Calculated properties

Calculations on fluorite CdF2 (Fm-3m) with DFT-PBEsol yield a lattice constant a of 5.396 Å, a density of 6.358 g/cm³ and a mean distance to the nearest neighbour of 2.337 Å. In experiments on it, a = 5.39 Å (cF12) and the density is 6.33 g/cm³ (298 K).

With DFT-PBEsol, we obtain for rock salt SrS (Fm-3m) (8 GPa) a lattice constant a of 5.741 Å, a density of 4.202 g/cm³, a mean distance to the nearest neighbour of 2.870 Å, a shortest distance from Sr to its first shell of neighbours of 2.870 Å, a longest distance from Sr to its first shell of neighbours of 2.870 Å and a change in volume of -11.01 %. In experiments on SrS (Fm-3m) at ambient pressure, a = 6.02 Å (298 K) and the density is 3.643 g/cm³.

Calculations on rock salt LiF with DFT-PBEsol yield a lattice constant a of 4.006 Å, a density of 2.679 g/cm³ and a mean distance to the nearest neighbour of 2.003 Å. When it is measured, a = 4.02 Å (X-ray diffraction) and the density is 2.6 g/cm³ (single crystal, 293 K).

Calculations on PtCu3 (Pmmm) with DFT-PBEsol yield a lattice constant a of 2.682 Å, a lattice constant b of 3.527 Å, a lattice constant c of 5.228 Å, a density of 12.95 g/cm³ and a mean distance to the nearest neighbour of 2.534 Å.

Calculations on AlB2-type TiB2 (P6/mmm) (under uniaxial strain of -1.2% in the [1-100] direction) with DFT-PBEsol yield a lattice constant a of 2.991 Å, a lattice constant c of 3.193 Å, a density of 4.635 g/cm³, a mean distance to the nearest neighbour of 1.932 Å, a shortest distance from Ti to its first shell of neighbours of 2.346 Å and a longest distance from Ti to its first shell of neighbours of 2.361 Å. As measured, unstrained TiB2 (P6/mmm) has a density of 4.45 g/cm³ (ceramic, commercial tile, bulk density). As measured, unstrained TiB2 (hexagonal, P6/mmm) has a = 3.028 Å.

With DFT-PBEsol, we obtain for β-LiAl a lattice constant a of 6.320 Å, a density of 1.785 g/cm³, a mean distance to the nearest neighbour of 2.737 Å, a shortest distance from Al to its first shell of neighbours of 2.737 Å and a longest distance from Al to its first shell of neighbours of 2.737 Å. Measurements on LiAl (Fd-3m) find a = 6.38 Å (δ, precipitate in Al-Li alloys) and a density of 1.725 g/cm³ (δ, cubic).

Calculations on HfZr2TiN4 (I-4m2) with DFT-PBEsol yield a lattice constant a of 4.475 Å, a lattice constant c of 8.914 Å, a density of 8.650 g/cm³ and a mean distance to the nearest neighbour of 2.204 Å.

Calculations on ordered Sc0.5Al0.5N (R3m) with DFT-PBEsol yield a lattice constant a of 3.249 Å, a lattice constant c of 16.18 Å, a density of 3.366 g/cm³, a mean distance to the nearest neighbour of 1.948 Å, a shortest distance from Al to its first shell of neighbours of 1.896 Å and a longest distance from Al to its first shell of neighbours of 1.968 Å.